DFT results

formula; symmetry; case; theory; remark; result; lab value
ZnLa2Ca; P4/mmm; neutral nitrogen interstitial, 32-atom host supercell, chemical potentials taken from the elemental phases; PBEsol; -; formation energy -2.69 eV; -
ZnNaSeH; R-3m; neutral antisite sodium on the zinc sublattice, 32 atoms/cell; r2SCAN; -; largest shift of a host atom 0.602 Å; -
SnTi2Sr3O9; P-3m1; neutral strontium monovacancy (site 2 of 2), 30 atoms/cell; PBEsol; doubtful: the moment doesn't fit the electron count, so bands are partly filled on this k-mesh; "net spin moment of the cell 0.762 μB; largest spin moment on one atom 0.121 μB"; -
K3H2F; Immm; -; r²SCAN+rVV10; -; formation energy -1.19 eV per atom; -
MnPt4Fe5; P4/m; -; r2SCAN; -; "density of states within about 0.4 eV of the Fermi level 0.590 states/eV per atom; spin polarisation near the Fermi level -43.29 %; largest spin moment on one atom 3.732 μB"; -
Co3Cr; Pm-3m; -; PBEsol; doubtful; "lattice constant a 3.448 Å; density 9.264 g/cm³; mean distance to the nearest neighbour 2.438 Å; shortest distance between two atoms 2.438 Å"; -
ordered Cd0.5Zn0.5Te; R3m; bismuth on the cadmium site, 1 of 7 replaced; r²SCAN+D4; -; "calculated widest gap near the Fermi level 1.316 eV; calculated gap between filled and empty levels 0.000 eV"; -
AuRhLa3; -; film, in (110) orientation,, slab thickness of about 12 Å, indexed in the ordered cell, La atoms nearest the surface replaced with Y; HSE06; -; work function 3.01 eV; -
Y2Pd5PtSi; Cm; -; PBEsol; -; formation energy -0.95 eV per atom; -
Pb4SnSe5; C2/m; (100) surface, 12.4 Å film; HISS+SOC; -; ionization potential 5.03 eV; -
CoRuSc6(100) slab; I4/mmm; 6.7 Å slab; r2SCAN; -; net magnetic moment 0.14 μB per atom; -
ReNbS4; P-1; nanosheet, 1L; rVV10; -; electron affinity 5.89 eV; -
FeLiO3; Pnna; -; r²SCAN+rVV10; not the ground state; "density of states within about 0.4 eV of the Fermi level 0.080 states/eV per atom; spin polarisation near the Fermi level -87.78 %; largest spin moment on one atom 2.303 μB"; -
PdBaTe; Fdd2; -; HSE06; -; calculated band gap 1.04 eV; -
Mg4Pd2GaAl; P-6m2; (11-20) surface, 10.9 Å film; BEEF-vdW; -; density of states within about 0.2 eV of the Fermi level 0.508 states/eV per atom; -
TiAl4; I4/m; -; MACE-MPA-0 (machine-learned potential); -; volume 15.9 Å³ per atom; -
aluminium; P31m; -; r2SCAN; doubtful; density of states within about 0.4 eV of the Fermi level 0.438 states/eV per atom; -
CdCu2GeTe4; I-42m; -; r2SCAN; -; "lattice constant a 6.182 Å; lattice constant c 11.99 Å"; a = 6.14 Å (tetragonal, XRD)
Gd3GaO; Pm-3m; -; PBEsol; -; "spin polarisation near the Fermi level -63.40 %; largest spin moment on one atom 6.795 μB"; -
rutile titanium(IV) oxide(001) slab; P42/mnm; 4.4 Å slab; PBEsol; -; surface energy 2.09 J/m²; TiO2 (rutile, P42/mnm): mean surface energy 2.2 J/m² (surface enthalpy)
ilmenite NiTiO3; R-3; -; TM; not the ground state; largest spin moment on one atom 1.595 μB; ordered moment 2.25 μB (powder, for Ni, neutron diffraction)
ZnCuF5; C2/c; -; PBEsol+DMFT; not the ground state; "largest lasting moment of a d shell in the paramagnet 1.820 μB; largest instantaneous moment of a d shell 1.863 μB"; -
Ag3Cu4; P1; neutral Cu vacancy (next to 5 Ag and 7 Cu), 35-atom cell, Cu-rich; PBEsol; -; formation energy 1.01 eV; -
α-CrSr2O4; -; -; PET-OMat-S (machine-learned potential); -; volume 13.5 Å³ per atom; CrSr2O4 (Pna21): volume 14.80 Å³/atom (diffraction)